First-principles data

Crystal	Symmetry	System	Method	Calculated VBM–CBM gap [eV]	measured
rhombohedral BaTiO3	R3m	+1.6% biaxial strain in the (0001) plane	DFT-HSE06	4.13	unstrained BaTiO3 (P4mm): band gap = 3.55 eV (polycrystal, optical band gap)